WHf3O8 (space group Cmmm) by GGA-PBEsol (remark: doubtful: the average over energy may be far from the value at the Fermi level itself, and can even change the other way) → average DOS within approximately ±0.4 eV of the Fermi level 0.507 states/eV per atom
Cl6 K1 Nb1 (space group F-43m, #216), +1.6% biaxial strain in the (001) plane by HSE06 → calculated lowest direct bandgap 3.031 eV
Co1 F7 Fe1 Tl2 (space group Imma, #74) by PBE+U → unit-cell parameter a 7.794 Å, b-axis lattice constant 10.82 Å, c 8.433 Å
ThGeO4 (space group I41/amd), -1% uniaxial strain along [100] by GGA-PBEsol → εs 14.2
Al1 In2 Sb3 (space group P3m1, #156) by r²SCAN+D3(BJ) → mean atomic volume 32.5 Å^3/atom
Pt1 S2 Se2 Ta1 (space group P-3m1, #164), -0.5% biaxial strain in the (0001) plane by PBE+D3(BJ) → unit-cell parameter a 3.494 Å, c 11.10 Å, density 8.464 g/cm^3, mean nearest-neighbor separation 2.490 Å, minimum first-shell coordination distance d_min of Pt 2.377 Å, distance from platinum to the furthest atom in its first coordination sphere 2.377 Å
cubic double perovskite Ba2YNbO6, +0.75% biaxial strain in the (110) plane by GGA-PBE (remark: without LO-TO splitting) → highest optical phonon frequency at Γ 765 cm-1 [measured: unstrained Ba2YNbO6 (Fm-3m): highest zone-centre phonon 806 cm⁻¹ (powder, Raman)]
Al2 As3 Ga1 (space group P3m1, #156) by GGA-PBE (remark: without LO-TO splitting) → highest optical phonon frequency at Γ 360 cm-1
Ge5 Hf1 N8 (space group Pm, #6) by GGA-PBEsol → me* 0.25 m₀
Cd1 Mg1 S1 Se1 (space group Pmm2, #25) by GGA-PBEsol → me* 0.16 m₀
Pt1 Te2, 2D sheet by GGA-PBE → hole effective mass (harmonic mean over directions) 0.504 m₀
Ag2 O4 S1 (space group Fddd, #70), on the lattice of Na2SO4 by GGA-PBE → me* 0.44 m₀